Formula & Symmetry & Functional & Volume [Å³/atom] & expt. \\
\hline
RuTa$_{2}$W & Fm-3m & DFT (r2SCAN) & 16 & - \\
BaCd$_{2}$Sb$_{2}$ & P-3m1 & r²SCAN+rVV10 & 32 & - \\
Rb2Au(HF2)F4 & I4/mmm & DFT (r2SCAN) & 16 & - \\
AlCNa$_{2}$O$_{7}$P & P2$_{1}$/m & DFT (r2SCAN) & 12 & - \\
Hg$_{2}$Mg & I4/mmm & DFT (r2SCAN) & 22 & volume 21.60 Å³/atom (diffraction) \\
Na3MnSc2Se6 & C2/m & DFT (r2SCAN) & 22 & - \\
BaCu$_{2}$Ga$_{4}$Pd & R-3m & DFT (r2SCAN) & 19 & - \\
Na2LiBiI6 & R3 & r²SCAN+rVV10 & 37 & - \\
Mg$_{2}$Mn$_{3}$S$_{8}$Ti & C2/m & DFT (r2SCAN) & 20 & - \\
AuF$_{2}$Li & R-3m & DFT (r2SCAN) & 12 & - \\
Li$_{3}$NpS$_{6}$Sn$_{2}$ & C2/m & DFT (r2SCAN) & 21 & - \\
BaN$_{2}$Si & Pnma & DFT (r2SCAN) & 15 & BaN2Si (Cmce): volume 15.09 Å³/atom (150 K, diffraction) \\
B$_{4}$CaSc & P6/mmm & DFT (r2SCAN) & 11 & - \\
BiBr$_{6}$Sc & C2 & r²SCAN+rVV10 & 33 & - \\
Cr$_{2}$GeTe$_{6}$V & R3 & r²SCAN+rVV10 & 26 & - \\
BaF$_{4}$Hg & C2/c & DFT (r2SCAN) & 18 & - \\
Co$_{2}$Ge$_{4}$Tb$_{3}$ & C2/m & DFT (r2SCAN) & 19 & - \\
ordered RbMg$_{0.5}$Zn$_{0.5}$F$_{3}$ & P4/mmm & DFT (r2SCAN) & 14 & - \\
Na$_{3}$Pa$_{2}$Se$_{6}$Ti & C2/m & DFT (r2SCAN) & 25 & - \\
barium digermanide & P-3m1 & DFT (r2SCAN) & 28 & BaGe2 (I41/amd): volume 27.93 Å³/atom (diffraction) \\
Cu$_{2}$F$_{8}$GaSr & P-1 & r²SCAN+U & 13 & - \\
CoIrLaO$_{6}$Ra & P1 & r²SCAN+U & 13 & - \\
AmCuRaS$_{3}$ & Cmcm & DFT (r2SCAN) & 25 & - \\
As$_{2}$Cu$_{2}$Hf & P-3m1 & DFT (r2SCAN) & 17 & - \\
Ba6AgSi2 & Immm & DFT (r2SCAN) & 43 & - \\
Mg(ClO$_{2}$)$_{2}$·6H$_{2}$O & P4$_{2}$/nmc & r²SCAN+rVV10 & 11 & - \\
Ca$_{2}$Cr$_{2}$CsH$_{11}$ & I4/mmm & DFT (r2SCAN) & 13 & - \\
LiRhSn4 & I4/mcm & DFT (r2SCAN) & 21 & volume 20.55 Å³/atom (diffraction) \\
C$_{5}$H$_{5}$N$_{9}$ & P-1 & r²SCAN+rVV10 & 10 & volume 10.63 Å³/atom (293 K, diffraction) \\
Ce$_{3}$N$_{2}$Te$_{2}$ & C2/m & DFT (r2SCAN) & 25 & - \\
La$_{2}$Ni$_{3}$RhSn$_{4}$ & P-4m2 & DFT (r2SCAN) & 21 & - \\
Bi$_{2}$NSc$_{4}$ & I4/mmm & DFT (r2SCAN) & 21 & - \\